Computed values

[DFT-HSE06] Ac5 As2 Cl1 O10 (C2/m, monoclinic): calculated least direct gap = 4.74 eV, calculated band gap with spin-orbit coupling = 4.68 eV, calculated least direct gap with spin-orbit coupling = 4.74 eV
[DFT-HSE06] C9H9N3O5 (P21, monoclinic): calculated least direct gap = 3.24 eV, calculated band gap with spin-orbit coupling = 3.22 eV
[DFT-HSE06] C13H10N2O4 (P-1, triclinic): calculated least direct gap = 3.22 eV, calculated band gap with spin-orbit coupling = 3.19 eV
[DFT-r2SCAN] Ba1 Ca1 Si1 (P4/nmm, tetragonal): calculated least direct gap = 0.21 eV
[GW (G0W0 from r²SCAN)] O26 Si4 Sr3 Ta6 (P-62m, hexagonal): calculated least direct gap = 5.34 eV, quasiparticle weight at valence top = 0.76, quasiparticle weight at conduction bottom = 0.81, calculated band gap with spin-orbit coupling = 5.31 eV, calculated least direct gap with spin-orbit coupling = 5.31 eV
[DFT-HSE06] Ag1 Cl6 Fr2 In1 (Fm-3m, cubic): calculated least direct gap = 2.39 eV, calculated band gap with spin-orbit coupling = 2.37 eV, calculated least direct gap with spin-orbit coupling = 2.37 eV
[DFT-HSE06] Ba4 F6 O1 (P63mc, hexagonal): calculated least direct gap = 5.35 eV, calculated band gap with spin-orbit coupling = 5.25 eV
[DFT-r2SCAN] Rh2 S6 Sn1 Tl2 (P-31m, trigonal): calculated least direct gap = 0.84 eV, calculated band gap with spin-orbit coupling = 0.65 eV
[DFT-HSE06] Co1 Hf1 S3 Tl1 (P21/m, monoclinic): calculated least direct gap = 1.41 eV, calculated band gap with spin-orbit coupling = 1.32 eV
[DFT-HSE06] Cs2 Np3 O12 Pd1 (R-3m, rhombohedral): calculated least direct gap = 2.65 eV
[DFT-HSE06] Au1 Ce1 Rb1 Se3 (Cmcm, orthorhombic): calculated least direct gap = 1.58 eV, calculated band gap with spin-orbit coupling = 1.24 eV, calculated least direct gap with spin-orbit coupling = 1.41 eV
[DFT-HSE06] C10H10ClNO4 (P21/m, monoclinic): calculated least direct gap = 4.01 eV, calculated band gap with spin-orbit coupling = 3.98 eV
[DFT-HSE06] Ag2 Cl6 Cr1 K1 (R3, rhombohedral): calculated least direct gap = 2.96 eV
[GW (G0W0 from r²SCAN)] ilmenite-type TiSnO3: calculated least direct gap = 2.96 eV, quasiparticle weight at valence top = 0.78, quasiparticle weight at conduction bottom = 0.74, calculated band gap with spin-orbit coupling = 2.51 eV, calculated least direct gap with spin-orbit coupling = 2.92 eV [observed: band gap = 1.82 eV (powder, diffuse reflectance)]
[DFT-HSE06] orthorhombic tellurium hexafluoride: calculated least direct gap = 7.16 eV, calculated band gap with spin-orbit coupling = 7.16 eV, calculated least direct gap with spin-orbit coupling = 7.16 eV
[DFT-HSE06] manganese disulfide (MnS2) (R-3m, rhombohedral): calculated least direct gap = 1.65 eV
[DFT-HSE06] C6H18Cl2N2O4 (P1): calculated least direct gap = 6.54 eV, calculated band gap with spin-orbit coupling = 6.50 eV
[DFT-HSE06] Ge1 O8 Ti3 (C222, orthorhombic): calculated least direct gap = 3.96 eV, calculated band gap with spin-orbit coupling = 3.96 eV
[r²SCAN+rVV10] K1 Na1 Po1 (Pnma, orthorhombic): calculated least direct gap = 1.79 eV, calculated band gap with spin-orbit coupling = 1.18 eV
[r²SCAN+U] Cs3WF6 (P4/mnc): calculated least direct gap = 3.04 eV, calculated band gap with spin-orbit coupling = 2.88 eV
[DFT-HSE06] Pd2In2O7 (Fd-3m): calculated least direct gap = 3.33 eV, calculated band gap with spin-orbit coupling = 3.29 eV
[r²SCAN+rVV10] At2 Br1 Gd1 (C2/m, monoclinic): calculated least direct gap = 2.07 eV, calculated band gap with spin-orbit coupling = 1.47 eV
[DFT-HSE06] Nb3OBr7 (P3m1): calculated least direct gap = 1.55 eV, calculated band gap with spin-orbit coupling = 1.53 eV
[DFT-HSE06] C6H6CuIN2O (P21/c, monoclinic): calculated least direct gap = 2.40 eV, calculated band gap with spin-orbit coupling = 2.33 eV, calculated least direct gap with spin-orbit coupling = 2.33 eV
[DFT-HSE06] Ba2CrTaS6 (Fm-3m): calculated least direct gap = 1.26 eV, calculated band gap with spin-orbit coupling = 1.13 eV
[DFT-HSE06] Ba1 Gd2 Te4 (Pnma, orthorhombic): calculated least direct gap = 1.39 eV, calculated band gap with spin-orbit coupling = 1.20 eV
[r²SCAN+rVV10] C16H13Br2ClN2O3 (P21): calculated least direct gap = 3.55 eV
[DFT-HSE06] C6H8AgBF4N4 (P-1, triclinic): calculated least direct gap = 4.87 eV, calculated band gap with spin-orbit coupling = 4.76 eV
[DFT-HSE06] Cs2 Li1 Mn1 S4 (Fddd, orthorhombic): calculated least direct gap = 1.91 eV
[DFT-HSE06] F1 H2 K1 Mg1 (P4/mmm, tetragonal): calculated least direct gap = 4.88 eV, calculated band gap with spin-orbit coupling = 4.26 eV
[DFT-HSE06] Ag4 Cl6 Pb1 (Cm, monoclinic): calculated least direct gap = 2.79 eV, calculated band gap with spin-orbit coupling = 2.53 eV, calculated least direct gap with spin-orbit coupling = 2.54 eV
[r²SCAN+rVV10] Bi1 Cs2 Mg2 Sb1 (P4mm, tetragonal): calculated least direct gap = 1.14 eV, calculated band gap with spin-orbit coupling = 0.62 eV